Computed values

r2SCAN+rVV10 predicts that Heusler ScPd$_2$Sn has an average volume per atom of 17.3 A^3/atom. When it is measured, the volume is 17.19 Å³/atom (diffraction).

r2SCAN gives Ag$_6$Al (C2/m) a shear modulus of 29 GPa and a modulus of elasticity of 79 GPa.

r2SCAN+DMFT at 600 K with a fixed double counting, paramagnetic predicts that V$_3$Ga$_2$N (P4$_1$32) has a band gap of the paramagnetic state from DMFT of 0.0 eV and a m*/m$_{band}$ (DMFT) of 1.29.

r2SCAN predicts that MnNi$_7$ (Fm-3m) has a bulk elastic modulus of 205 GPa.

HSE06 gives RbMgBO$_3$ (P2$_1$3) a computed bandgap of 6.19 eV.

OFR2 gives TcNi$_7$ (Fm-3m) a theoretical density of 9.68 g/cc and a D(E$_F$) of 1.38 per eV per atom.

r2SCAN+U predicts that BaNi4O8 (R-3m) has a computed min. direct gap of 0.48 eV.

r2SCAN+rVV10 gives the (130) surface of In2Te2S (Imm2) a surface energy σ of 0.41 J m-2.